Computed values

PBEsol gives monoclinic barium pernitride (BaN2) [C2/c] (uniaxial strain ε = -3.6% along [100]) an average volume per atom of 17.6 Å³ per atom. As measured, unstrained BaN2 (C2/c) has a volume of 18.39 Å³/atom (295 K, diffraction).